DFT (PBE) gives CaMnTe2 (C2/m) (-2.25% uniaxial strain along [010], other dimensions held) a theoretical bandgap of 0.4 eV. LDA (VWN) predicts that Hg₂F (#164) has a theoretical bandgap of 0.0 eV. DFT (PBEsol) gives HfBaGe₂O₇ (#74) a volume per atom of 12 Å³/atom. DFT-LDA predicts that Na4SrTe2F2 (P4/mmm) has an average electron effective mass of 0.33 m_e. DFT (PBE) gives TaNb (#123) (fixed HfTa cell) a mean density of states in a window of roughly ±0.2 eV centred on EF of 1.488 states/eV per atom and a mean Fermi velocity ⟨vF⟩ of 4.372 10⁵ m/s. In the lab, unstrained TaYO4 (C2/c) shows a band gap of 5.0 eV (transmittance). DFT (PBE) gives M'-TaYO₄ ((100) in-plane biaxial strain of +3%) a theoretical minimum vertical band gap of 4.399 eV. DFT (PBE) predicts that BaSrNb2O6 (Fm-3m) (remark: doubtful: it includes the strain energy of another functional's geometry) has a formation energy of -2.8 eV/atom. PET-OMat-S (machine-learned potential) gives SnCu₂Au (#38) ((001) in-plane biaxial strain of -1%) a volume per atom of 16 Å³/atom. LAK gives Ti5Ga4 (P63/mcm) a mean density of states in a window of roughly ±0.4 eV centred on EF of 0.946 states/eV per atom. DFT (PBE) gives MoTiSi₄ (#38) a mean density of states in a window of roughly ±0.2 eV centred on EF of 0.582 states/eV per atom. PET-OMat-S (machine-learned potential) gives Ni₃PdRu₄Si₄ (#6) (uniaxial strain ∥ [010]: -0.5%) a volume per atom of 13 Å³/atom. HSE06@PBE predicts that a two-dimensional crystal of InCl has a theoretical bandgap of 3.4 eV. DFT (PBEsol) predicts that B₂NP (#8) has a cell parameter a of 10.72 Å, a b lattice parameter of 2.874 Å, a lattice parameter c of 6.958 Å, a theoretical density of 3.220 g/cc, an avg. NN distance rNN of 1.688 Å and a β angle of the conventional unit cell of 106.1 deg. PBE+D3 gives Al₂Ga₂B₃As₇ (#119) (external pressure of 2.5 GPa) a directional harmonic mean hole mass ⟨1/mh*⟩⁻¹ of 0.202 m_e. DFT (PBEsol) gives AlGa₃Zn₂O₈ (#166) a directional harmonic mean hole mass ⟨1/mh*⟩⁻¹ of 1.971 m_e. DFT (PBE) predicts that AlBiLaScO₆ (#146) has a formation energy of -2.6 eV/atom.